First-principles data

At the r2SCAN+rVV10 level, Cs2Pt3Ge2Si2 (space group I222, orthorhombic) shows a V/N of 26.2 Å³/atom.

According to r2SCAN+rVV10, Th2ZnP2O2 (space group P-4m2) has a V/N of 17.9 Å³/atom.

As measured, CuScS2 (P3m1) has a volume of 18.40 Å³/atom (diffraction). According to r2SCAN+rVV10, CuScS2 (space group P3m1, trigonal) has a V/N of 17.9 Å³/atom.

At the PBEsol level, Ac2SbTe (space group I41/amd) shows a V/N of 36.8 Å³/atom.

According to r2SCAN+rVV10, Ag2WTe4 (space group I-42m, tetragonal) has a V/N of 31.2 Å³/atom.

At the PBE level, CsAu2Ge2 (space group Cmcm) shows a V/N of 29.7 Å³/atom.

Measurements on GdPd2Al3 (P6/mmm) find a volume of 17.60 Å³/atom (diffraction). According to r2SCAN, GdPd2Al3 (space group P6/mmm, hexagonal) has a V/N of 17.6 Å³/atom.

According to r2SCAN, NbPtAu (space group P4/nmm, tetragonal) has a V/N of 16.6 Å³/atom.

According to r2SCAN, Ra2FeNbO6 (space group P63mc, hexagonal) has a V/N of 14.8 Å³/atom.

In the lab, ThMn2Si2 (I4/mmm) shows a volume of 16.70 Å³/atom (diffraction). According to r2SCAN, ThMn2Si2 (space group I4/mmm, tetragonal) has a V/N of 17.6 Å³/atom.

Experiment gives MgTiO3 (R-3) a volume of 10.25 Å³/atom (diffraction). At the r2SCAN level, geikielite (MgTiO3) (space group R-3) shows a V/N of 10.2 Å³/atom.

According to r2SCAN, KNa2Sb (space group Fm-3m, cubic) has a V/N of 28.7 Å³/atom.